r2SCAN+U predicts that In2Mo3O12 (Pbcn) has a volume of 18.6 Å³/atom.
PBEsol predicts that Ni3InSn2 (P6/mmm) has a volume of 16.8 Å³/atom.
r2SCAN predicts that In2GaAs3 (#119) has a volume of 26.5 Å³/atom.
r2SCAN predicts that Li4Ag4Cd3 (#71) has a volume of 17.3 Å³/atom.
r2SCAN predicts that Ba3Sr3Sb2N2 (#194) has a volume of 30.5 Å³/atom.
vdW-DF-cx predicts that Sc3S4 (#160) has a volume of 19.8 Å³/atom.
r2SCAN predicts that HfPd6Sn (P4/mmm) has a volume of 15.9 Å³/atom.
r2SCAN gives TiMoS3 (#11) a volume of 17.0 Å³/atom.
r2SCAN gives Cu6AgGa6 (#71) a volume of 14.0 Å³/atom.
r2SCAN gives WReCoB2 (#44) a volume of 10.0 Å³/atom.
r2SCAN gives BaPdCuAl5 (Imm2) a volume of 19.3 Å³/atom.
r2SCAN predicts that ScTeBr (#59) has a volume of 31.7 Å³/atom.
r2SCAN gives CoB (#62) a volume of 7.5 Å³/atom. In the lab, CoB (Pnma) shows a volume of 7.86 Å³/atom (diffraction).
r2SCAN predicts that Mn2Fe7 (#164) has a volume of 12.5 Å³/atom.
r2SCAN predicts that YSb5O14 (#62) has a volume of 14.8 Å³/atom.
r2SCAN+rVV10 gives Hf9Mo4B (P63/mmc) a volume of 18.9 Å³/atom. As measured, it has a volume of 19.27 Å³/atom (diffraction).
PBEsol predicts that Rh2O3 (#167) has a volume of 10.4 Å³/atom.
PBEsol gives MgNi3Si2 (#44) a volume of 12.8 Å³/atom.
r2SCAN predicts that KLiS (P4/nmm) has a volume of 21.5 Å³/atom.
HSE06 predicts that Sr6SnO8 (Fm-3m) has a volume of 17.3 Å³/atom.
r2SCAN gives CaPtIn (#62) a volume of 22.4 Å³/atom. As measured, CaPtIn (Pnma) has a volume of 22.16 Å³/atom (diffraction).
r2SCANh gives AgBiW2O8 (C2/m) a volume of 13.3 Å³/atom.
r2SCAN predicts that ordered inverse spinel Zn2TiO4 has a volume of 10.8 Å³/atom. As measured, it has a volume of 10.81 Å³/atom (diffraction).
r2SCAN+rVV10 predicts that SrCuSbOSe2 (#11) has a volume of 20.8 Å³/atom.
r2SCAN+rVV10 predicts that BaPt2Sb2 (#12) has a volume of 24.0 Å³/atom.
r2SCAN+rVV10 gives LaAgZnAs2 (#156) a volume of 22.5 Å³/atom.
r2SCAN predicts that Mg5CdO6 (#12) has a volume of 10.0 Å³/atom.
r2SCAN+rVV10 predicts that CdGa2SnAs4 (#121) has a volume of 25.1 Å³/atom.
r2SCAN+rVV10 predicts that CsLiBrCl (#63) has a volume of 30.9 Å³/atom.
r2SCAN gives Sc2SeS2 (Fddd) a volume of 22.4 Å³/atom.
r2SCAN predicts that BaGa2As2O7 (#62) has a volume of 16.9 Å³/atom.
r2SCAN predicts that NiAsO3 (P1) has a volume of 11.8 Å³/atom.